Calculated properties

HT-lithium cobalt oxide by PET-OMAD-S (machine-learned potential) → lowest zone-centre optic mode frequency (negative when imaginary) 245.7 1/cm, Tr(κ_L)/3 at 300 K 28.15 W m-1 K-1, in-plane (⊥ c) lattice thermal conductivity at 300 K 38.44 W m-1 K-1, c-axis phonon thermal conductivity κ_ph at T = 300 K 7.578 W m-1 K-1, direction-averaged lattice contribution to the thermal conductivity at 300 K with every element isotopically pure 28.72 W m-1 K-1; vs experimental value: thermal conductivity = 4 W/(m K) (polycrystal, 280 K, steady-state)
wurtzite magnesium sulfide by PBEsol → atomic volume 22.5 Å^3/atom; vs experimental value: MgS (Fm-3m): volume = 17.61 Å³/atom (diffraction)
B1 lead selenide, +2.25% biaxial strain in the (001) plane by GFN1-xTB (tight binding) → strain energy E_s 22.27 meV atom⁻¹, average in-plane stress (tensile positive) 5.774 GPa
BeZnS2 (P-4m2) by PBE (remark: doubtful) → electron band mass 0.43 mₑ
trigonal Bi2Mg2Sr (P-3m1) by PBEsol → a 4.792 Å, cell length c 7.886 Å, crystallographic density D_x 5.867 g/cm3, avg. NN distance r_NN 3.026 Å
AgAl (P-3m1) by EAM (force field) (remark: doubtful: it relaxed to a cell whose proportions differ from the given one's by over 8%) → atomic volume 17.0 Å^3/atom; vs experimental value: AgAl (R-3m): volume = 17.18 Å³/atom (diffraction)
B2 AuZn (Pm-3m) by PBE → atomic volume 16.1 Å^3/atom; vs experimental value: volume = 15.58 Å³/atom (diffraction)
rocksalt cesium fluoride by LDA → electron band mass 0.57 mₑ
cubic PdLi2Sb (F-43m) by LDA → atomic volume 15.2 Å^3/atom
cubic PtZrGe (F-43m) by PBE → hole effective mass m_h* harmonically averaged over directions 0.375 mₑ
tetragonal ordered Ga0.75Al0.25P (P-4m2), on the lattice of Ga3AlAs4 by LDA → calculated E_g 1.16 eV
GeSi3 (P-4m2) by PBEsol → bulk modulus 87 GPa